Simulation summary

When MnPt5P (P4/mmm) is measured, the saturation moment per atom is 0.6414 μB (layered tetragonal, single crystal, in a saturating field, 2 K, magnetisation). DFT (PBEsol) predicts that the manganese platinum phosphide MnPt₅P (P4/mmm) has a magnetic moment of 0.64 μB/atom.

HISS predicts that a slab model of the (100) surface of Pt-Ni compound Pt₃Ni (~8 Å thick) has a magnetic moment of 0.53 μB/atom.

N12 gives Mn2IrRh2PtAlGa (I212121) a magnetic moment of 1.11 μB/atom.

HSE06 hybrid DFT predicts that a (112̄0)-oriented surface of Co-Pd-Ni compound Co₂PdNi (P6̄m2) (d_slab = 5.1 Å) (remark: doubtful: the cells may be in different spin or electronic states, so their differences needn't come from the stated change) has a magnetic moment of 1.31 μB/atom.

DFT (PBEsol) predicts that a (101̄0)-oriented surface of lanthanum vanadium nitride LaVN₂ (P3₁21) (d_slab = 11.2 Å) has a magnetic moment of 0.17 μB/atom.

HSE06 hybrid DFT predicts that a (001)-oriented surface of gadolinium ruthenium boride GdRu₂B₂ (Fddd) (d_slab = 9.7 Å) has a magnetic moment of 1.40 μB/atom.

HSE06 hybrid DFT gives the Ta-Nb-Fe compound Ta₂Nb₃Fe (Cm) a magnetic moment of 0.15 μB/atom.

HSE06 hybrid DFT gives a (101̄0)-oriented surface of Pd-Ni compound PdNi₂ (P3̄m1) (d_slab = 6.7 Å) a magnetic moment of 0.78 μB/atom.

HSEsol predicts that a (110) film of Cs2TlMnCl6 (about 8 Å thick (on the ordered crystal's own axes)) has a magnetic moment of 0.40 μB/atom.

HSE06 hybrid DFT gives an atomically thin sheet of MnSeF (P3m1) (4-layer-thick film) a magnetic moment of 1.33 μB/atom.

optB88-vdW predicts that the Ti-Mo-Co compound Ti₃Mo₂Co (P4/mmm) has a magnetic moment of 0.04 μB/atom.

r2SCAN meta-GGA gives the platinum iron nickel silicide Pt₂FeNi₂Si₂ (C2/m) a magnetic moment of 0.41 μB/atom.

r2SCAN meta-GGA predicts that the Ta-Cr-Fe compound Ta₂CrFe₃ (R3̄m) has a magnetic moment of 1.23 μB/atom.

SOGGA gives a (101̄0)-oriented surface of Rh-Co compound RhCo (P3̄m1) (d_slab = 9.0 Å) a magnetic moment of 0.90 μB/atom.

DFT (PBEsol) gives the dicobalt silicide (110) surface (Pnma) (d_slab = 8.8 Å) a magnetic moment of 0.40 μB/atom.

DFT (PBEsol) predicts that a slab model of the (110) surface of Mn-Au-Zn compound MnAu₂Zn (roughly 9 Å in thickness, outermost Au sites occupied by Ag) has a magnetic moment of 1.03 μB/atom.

MS1 gives thulium trihydride (P6₃/mmc) a magnetic moment of 0.47 μB/atom.

HSE06 hybrid DFT predicts that the Fe-Co-Pd compound FeCo₃Pd₂ (P3̄m1) has a magnetic moment of 1.61 μB/atom.

r2SCAN meta-GGA gives a (110)-oriented surface of iron aluminum silicide Fe₃AlSi₂ (P4/mmm) (d_slab = 5.8 Å) (remark: doubtful) a magnetic moment of 0.70 μB/atom.

PBEsol+SOC gives V3Se2S2 (Cm) a magnetic moment of 0.28 μB/atom.

optPBE-vdW predicts that a (100)-oriented surface of Co-Ag-Cu compound Co₂Ag₂Cu₃ (C2/m) (d_slab = 8.5 Å) has a magnetic moment of 0.50 μB/atom.

HSE06 hybrid DFT predicts that a (101̄0)-oriented surface of manganese iron silicide MnFeSi (P6̄2m) (d_slab = 10.9 Å) has a magnetic moment of 1.84 μB/atom.

r2SCAN meta-GGA predicts that the (010) surface of Fe9Ge (C2/m) (7.9 Å film) has a magnetic moment of 2.45 μB/atom.

DFT-LDA gives a (110)-oriented surface of Sc-Rh-In compound Sc₅RhIn₄ (P4/mmm) (d_slab = 8.9 Å) (remark: doubtful) a magnetic moment of 0.00 μB/atom.

DFT (PBEsol) gives the NiAs-type cobalt monoantimonide (112̄0) surface (d_slab = 5.7 Å) a magnetic moment of 0.19 μB/atom.

optPBE-vdW predicts that the Mn-Fe-Pt-Ni compound MnFe₂Pt₄Ni₄ (Immm) has a magnetic moment of 1.17 μB/atom.

DFT-LDA gives a (101̄0)-oriented surface of Co-Ni-Zn compound CoNi₂Zn (R3̄m) (d_slab = 5.8 Å) a magnetic moment of 0.63 μB/atom.

HSE06 hybrid DFT predicts that a (100)-oriented surface of Nb-Co compound Nb₈Co (I4/mmm) (d_slab = 9.6 Å) has a magnetic moment of 0.25 μB/atom.

r2SCAN meta-GGA gives the (100) surface of V2AgO6 (P-1) (13.8 Å film) a magnetic moment of 0.11 μB/atom.

WC gives a (110)-oriented surface of Ni-Cu compound Ni₂Cu (C2/c) (d_slab = 10.7 Å) a magnetic moment of 0.34 μB/atom.

r2SCAN meta-GGA predicts that a (110)-oriented surface of hafnium vanadium oxide HfV₂O₆ (C2/m) (d_slab = 12.9 Å) has a magnetic moment of 0.22 μB/atom.

DFT (PBEsol) gives cubic strontium nickel molybdate a magnetic moment of 0.20 μB/atom.